- trigonal CdAgTlCl6 (space group No. 163): r2SCAN+rVV10 volume 25 Å³/atom
- monoclinic Ag2NaCs3As2 (space group No. 6): r2SCAN+rVV10 volume 34 Å³/atom
- Cs2TlAgBr6 (space group Fm-3m): r2SCAN+rVV10 volume 34 Å³/atom
- monoclinic PuInNa2Te4 (space group No. 10): r2SCAN+rVV10 volume 31 Å³/atom
- monoclinic In5TlCl6 (space group No. 12): r2SCAN+rVV10 volume 30 Å³/atom
- monoclinic GaSeBr7 (space group No. 7): r2SCAN+rVV10 volume 33 Å³/atom; vs measured: volume 33.69 Å³/atom (208 K, diffraction)
- cubic BiIrZr (space group No. 216): r2SCAN volume 22 Å³/atom
- triclinic C10H12S4 (space group No. 2): r2SCAN+rVV10 volume 10 Å³/atom; vs measured: volume 11.13 Å³/atom (120 K, diffraction)
- tetragonal AuCuSrSi2 (space group No. 119): r2SCAN volume 19 Å³/atom
- orthorhombic Y2(CO3)2(C2O4)·2H2O (space group No. 63): r2SCAN+rVV10 volume 13 Å³/atom
- orthorhombic HfMnSr2S5 (space group No. 36): r2SCAN volume 23 Å³/atom
- orthorhombic AuAgZr4N2 (space group No. 38): r2SCAN volume 16 Å³/atom
- Ra2ScNpO6 (space group Fm-3m): r2SCAN+U volume 16 Å³/atom
- rhombohedral CeLaN2 (space group No. 166): r2SCAN volume 17 Å³/atom
- Mg5TiO4(BO3)2 (space group Pmc21): r2SCAN volume 10 Å³/atom
- monoclinic PaPd3Na4O8 (space group No. 12): r2SCAN volume 13 Å³/atom
- RbAg3Br6 (space group P1): r2SCAN+rVV10 volume 29 Å³/atom
- trigonal TcNaRbBr6 (space group No. 163): r2SCAN+rVV10 volume 35 Å³/atom
- cubic AlTi3O (space group No. 221): r2SCAN volume 14 Å³/atom
- tetragonal Rh2MnHf (space group No. 123): r2SCAN volume 16 Å³/atom
- monoclinic Cr2Ag2PS6 (space group No. 12): r2SCAN volume 19 Å³/atom
- orthorhombic BeCs2GeO4 (space group No. 70): r2SCAN volume 19 Å³/atom
- orthorhombic Al2Mg3La (space group No. 71): r2SCAN volume 24 Å³/atom
- tetragonal AuAgPd6 (space group No. 123): r2SCAN volume 16 Å³/atom
- orthorhombic Al2Th2C3 (space group No. 58): r2SCAN volume 16 Å³/atom
- tetragonal Sn2Rb3I5Cl2 (space group No. 139): r2SCAN+rVV10 volume 45 Å³/atom
- orthorhombic Co6MoNb (space group No. 25): r2SCAN volume 12 Å³/atom
- Ba3Mn2TiO9 (space group P63/mmc): r2SCAN+U volume 13 Å³/atom
- hexagonal Mn3Ba5O12Cl (space group No. 176): r2SCAN+U volume 18 Å³/atom
- orthorhombic IrMo2Ti3 (space group No. 65): r2SCAN volume 15 Å³/atom
- cubic NaCs2AsBr6 (space group No. 225): r2SCAN+rVV10 volume 33 Å³/atom
- monoclinic OsCuBaO5 (space group No. 15): r2SCAN+U volume 14 Å³/atom